Simulation summary

* Al4As2Se3 [Imm2]: hybrid DFT (HSE06) calculated direct band gap 2.11 eV
* BaHF [P-62m]: hybrid DFT (HSE06) calculated direct band gap 4.55 eV
* elpasolite GaKCs2F6: hybrid DFT (HSE06) calculated direct band gap 8.67 eV
* Mo2LiNa3O8 [C2/c]: DFT (r2SCAN) calculated direct band gap 4.72 eV
* defect chalcopyrite In2ZnSe4: hybrid DFT (HSE06) calculated direct band gap 1.95 eV [experiment: smallest direct gap 1.82 eV (thiogallate, 300 K, optical)]
* β-SnF2 [P212121]: hybrid DFT (HSE06) calculated direct band gap 4.91 eV
* ZrLi2I6 [R-3]: hybrid DFT (HSE06) calculated direct band gap 2.64 eV
* calcite-type InBO3 [R-3c]: r²SCAN+rVV10 calculated direct band gap 4.09 eV
* akimotoite (MgSiO3) [R-3]: hybrid DFT (HSE06) calculated direct band gap 8.25 eV [experiment: MgSiO3 (enstatite, Pbca): band gap 8.8 eV (300 K, normal-incidence specular reflectance)]
* chalcopyrite NaPN2 [I-42d]: hybrid DFT (HSE06) calculated direct band gap 6.32 eV
* V2MgSrNa2O8 [P-3m1]: DFT (r2SCAN) calculated direct band gap 4.03 eV
* Tl2TeI4 [I4/mmm]: hybrid DFT (HSE06) calculated direct band gap 2.07 eV
* KYS2 [R-3m]: hybrid DFT (HSE06) calculated direct band gap 4.10 eV
* GaInS3 [Cmc21]: HSE06+D3 calculated direct band gap 2.99 eV, density 4.34 g/cm³, ΔE vs. competing phases -11 meV/atom [experiment: GaInS3 (P61): band gap 2.73 eV (imaging spectroscopic ellipsometry)]
* Zn4B6O12Te [I-43m]: DFT (r2SCAN) calculated direct band gap 5.11 eV
* Sr3YScO6 [R-3c]: DFT (r2SCAN) calculated direct band gap 4.19 eV
* GeSiS3 [P21/c]: hybrid DFT (HSE06) calculated direct band gap 2.90 eV
* Sn2Rb2O3 [R-3m]: hybrid DFT (HSE06) calculated direct band gap 1.74 eV
* TlICl [I4/mmm]: hybrid DFT (HSE06) calculated direct band gap 2.59 eV
* Nb2Ba5O10 [P1]: hybrid DFT (HSE06) calculated direct band gap 4.28 eV
* LuYO2Cl2 [P4mm]: r²SCAN+rVV10 calculated direct band gap 5.52 eV
* B20 RuGe [P213]: hybrid DFT (HSE06) calculated direct band gap 0.71 eV [experiment: band gap 0.15 eV (B20 cubic, ceramic, electrical resistivity)]
* InBr [Cmcm]: r²SCAN+rVV10 calculated direct band gap 1.42 eV [experiment: smallest direct gap 2.33 eV (2 K, polarised reflection)]
* NbCoBa2O6 [I4/mmm]: DFT (r2SCAN) calculated direct band gap 0.96 eV
* Ba3Cu2As2F2 [R-3m]: DFT (r2SCAN) calculated direct band gap 0.83 eV
* CaLiPO4 [I-4]: r²SCAN+rVV10 calculated direct band gap 6.88 eV
* MnF2 [P-3m1]: r²SCAN+rVV10 calculated direct band gap 2.60 eV [experiment: MnF2 (rutile, P42/mnm): band gap 9.0 eV]
* RbI7 [Pc]: hybrid DFT (HSE06) calculated direct band gap 2.14 eV
* InSr2O3Cl [P4/nmm]: hybrid DFT (HSE06) calculated direct band gap 4.61 eV
* chalcopyrite CuAlSe2 [I-42d]: hybrid DFT (HSE06) calculated direct band gap 2.33 eV [experiment: band gap 2.72 eV (298 K, direct)]
* CuK3O2 [I4/mmm]: hybrid DFT (HSE06) calculated direct band gap 2.96 eV
* Hg7P4Cl6 [Pa-3]: hybrid DFT (HSE06) calculated direct band gap 2.98 eV